BaCaMg4P4 in Cmmm
functional: DFT-LDA
remark: doubtful: it includes the strain energy of another functional's geometry
ΔH_f: -0.86 eV/atom

CuHgScTe3 in Cm
functional: DFT (PBEsol)
ΔH_f: -0.42 eV/atom

Ta4VB6 in Cmmm
functional: rev-vdW-DF2
remark: doubtful: it includes the strain energy of another functional's geometry
ΔH_f: -0.77 eV/atom

C12Cl8N4S2 in C2/m
functional: HSE06+D3(BJ)
remark: doubtful: it includes the strain energy of another functional's geometry
ΔH_f: 0.27 eV/atom

Sc8AsP3Sb4 in I4/mmm
functional: PET-OMat-S (machine-learned potential)
ΔH_f: -1.09 eV/atom

VCo4Si5 in P3m1
functional: RPA@r²SCAN
ΔH_f: -0.19 eV/atom

MoNi7 in P-6m2
functional: DFT (PBEsol)
ΔH_f: -0.01 eV/atom

Pb5S2SeTe2 in I4mm
functional: LAK
ΔH_f: -0.61 eV/atom

SrCrFeP2 in I-4m2
functional: r2SCAN meta-GGA
ΔH_f: -0.76 eV/atom

ScInPo2 in P-3m1
functional: PET-MAD-S 1.6 (machine-learned potential)
ΔH_f: -0.73 eV/atom

LiZn5Ga4 in R-3m
functional: DFT (PBEsol)
remark: doubtful: it relaxed to a cell whose proportions differ from the given one's by over 8%
ΔH_f: 0.02 eV/atom

EuAgTeF in P4/nmm
functional: r2SCAN meta-GGA
ΔH_f: -2.10 eV/atom

HgZnTe2 in P6_3mc
functional: PET-OMat-S (machine-learned potential)
ΔH_f: -0.30 eV/atom

InAlPSb in Pmc2_1
functional: PET-OMAD-S (machine-learned potential)
ΔH_f: -0.19 eV/atom

Zr8Ir5RhPd2 in Cm
functional: r2SCAN meta-GGA
ΔH_f: -0.91 eV/atom

Nb3MoAl2C2 in P3m1
functional: DFT (PBEsol)
ΔH_f: -0.50 eV/atom

CdSn2ZnO4 in Cmmm
functional: DFT (PBEsol)
ΔH_f: -0.95 eV/atom

Nb2Mn3Pd in P63/mmc
functional: HSE06 hybrid DFT
ΔH_f: 0.80 eV/atom

Hg3Zn4Te7 in Cm
functional: SevenNet-l3i5 (machine-learned potential)
ΔH_f: -0.34 eV/atom

Ge2Si3C7 in Amm2
functional: DFT-LDA
remark: doubtful: it includes the strain energy of another functional's geometry
ΔH_f: 1.01 eV/atom

Bi2RuFeO6 in C2/m
functional: TPSS
remark: doubtful: it includes the strain energy of another functional's geometry
ΔH_f: -0.98 eV/atom

MgInAlTe4 in I-4
functional: MS2
remark: doubtful: it includes the strain energy of another functional's geometry
ΔH_f: -0.57 eV/atom

FeCu in P4/mmm
functional: HSE06 hybrid DFT
remark: doubtful: it includes the strain energy of another functional's geometry
ΔH_f: 0.15 eV/atom
experiment: FeCu (alloy, Fm-3m): formation enthalpy 25.99 kJ/mol (DSC heat of decomposition into Fe and Cu)

In2Sb2Se3Te3 in P2/m
functional: rVV10
ΔH_f: -0.24 eV/atom